When tetragonal ordered Cs0.5Rb1.5Se (space group P-4m2) is calculated with PET-OMat-S (machine-learned potential), the average volume per atom is 46 Å³ per atom.
We ran PBEsol on tetragonal ScYSb (space group P4/nmm) and found that its average volume per atom is 25 Å³ per atom.
When orthorhombic W2Pd2TiHf (space group Imm2) (+1.5% uniaxial strain along [010]) is calculated with PBEsol, the average volume per atom is 17 Å³ per atom.
We ran PBEsol on orthorhombic PtSi (space group Cmcm) and found that its average volume per atom is 15 Å³ per atom. Measurements on PtSi (Pnma) find a volume of 14.95 Å³/atom (diffraction).
We ran PBEsol on orthorhombic ZnBeSeTe (space group Pmm2) and found that its average volume per atom is 22 Å³ per atom.
We ran PBEsol on tetragonal AlRhIrSc (space group I-4m2) and found that its average volume per atom is 15 Å³ per atom.
When orthorhombic AlGaB2P4 (space group Amm2) (-1% biaxial strain in the (001) plane) is calculated with vdW-DF2, the average volume per atom is 16 Å³ per atom.
When orthorhombic W3Ta (space group Immm) (+2% biaxial strain in the (001) plane) is calculated with r2SCAN, the average volume per atom is 17 Å³ per atom.
When tetragonal PtZrHf2 (space group P4/mmm) is calculated with r2SCAN, the average volume per atom is 20 Å³ per atom.
When tetragonal BiZn4CsAs2 (space group P4/mmm) (at 0.5 GPa) is calculated with HSE06, the average volume per atom is 25 Å³ per atom.
When orthorhombic AuKRbP (space group Ama2) is calculated with PBEsol, the average volume per atom is 29 Å³ per atom.
We ran PBEsol on rhombohedral ordered AlP0.75As0.25 (space group R-3m) and found that its average volume per atom is 16 Å³ per atom.
We ran PET-MAD-S 1.6 (machine-learned potential) on HfPtZnCu (space group I-4m2) and found that its average volume per atom is 15 Å³ per atom.
We ran r2SCAN on Tl2ZrF6 (space group P-3m1) (+2% biaxial strain in the (0001) plane) and found that its average volume per atom is 18 Å³ per atom.
We ran PBEsol on tetragonal CaN2 (space group I4/mmm) and found that its average volume per atom is 12 Å³ per atom.
When monoclinic Bi3Pb2K4Sb (space group Cm) is calculated with HSE06, the average volume per atom is 44 Å³ per atom.
When Tl2BaCd2O4 (space group C2/m) is calculated with MS1, the average volume per atom is 21 Å³ per atom.
We ran mBEEF on cubic GaNiRhSc (space group F-43m) and found that its average volume per atom is 14 Å³ per atom.
We ran PET-OMAD-S (machine-learned potential) on tetragonal GaMg2CuS4 (space group I-4) and found that its average volume per atom is 20 Å³ per atom.
We ran r2SCAN on tetragonal PbRh4Sr4Si3 (space group I4mm) and found that its average volume per atom is 26 Å³ per atom.
We ran LDA on trigonal Sn3Ge8Si (space group P3m1) and found that its average volume per atom is 24 Å³ per atom.
We ran PBEsol on monoclinic ZrO2 (space group C2/m) and found that its average volume per atom is 15 Å³ per atom. As measured, ZrO2 (P21/c) has a volume of 11.72 Å³/atom (diffraction).
When monoclinic PbSi3C3Sn (space group Pm) (-1% biaxial strain in the (001) plane) is calculated with r2SCAN, the average volume per atom is 16 Å³ per atom.
We ran MS-PBEl on rhombohedral BiLu2Te (space group R-3m) and found that its average volume per atom is 28 Å³ per atom.
When rhombohedral Pt2PdSb2 (space group R-3m) (-2% uniaxial strain along [1-100]) is calculated with HSE06, the average volume per atom is 20 Å³ per atom.
We ran r2SCAN on PdSn2 (space group Fm-3m) (+3% uniaxial strain along [001]) and found that its average volume per atom is 23 Å³ per atom. In experiments on unstrained PdSn2 (I41/acd), the volume is 21.37 Å³/atom (diffraction).
We ran PBEsol on cubic ordered Mg0.25Zn0.75Te (space group P-43m) (-1.5% biaxial strain in the (110) plane) and found that its average volume per atom is 29 Å³ per atom.
We ran PBEsol on orthorhombic RhTa (space group Cmcm) and found that its average volume per atom is 16 Å³ per atom.
We ran HSE06 on tetragonal CuAg2Mg (space group I4/mmm) (+1.2% biaxial strain in the (110) plane) and found that its average volume per atom is 17 Å³ per atom.
We ran r²SCAN+rVV10 on BeCd3S2Se2 (space group R3m) (-0.5% biaxial strain in the (10-10) plane) and found that its average volume per atom is 24 Å³ per atom.
When Ba2SrCaBi2Br2 (space group R3m) is calculated with PBEsol, the average volume per atom is 39 Å³ per atom.
We ran HSE06+D3(BJ) on monoclinic ScSb2Se2S2Br (space group C2/m) (+1% uniaxial strain along [010]) and found that its average volume per atom is 23 Å³ per atom.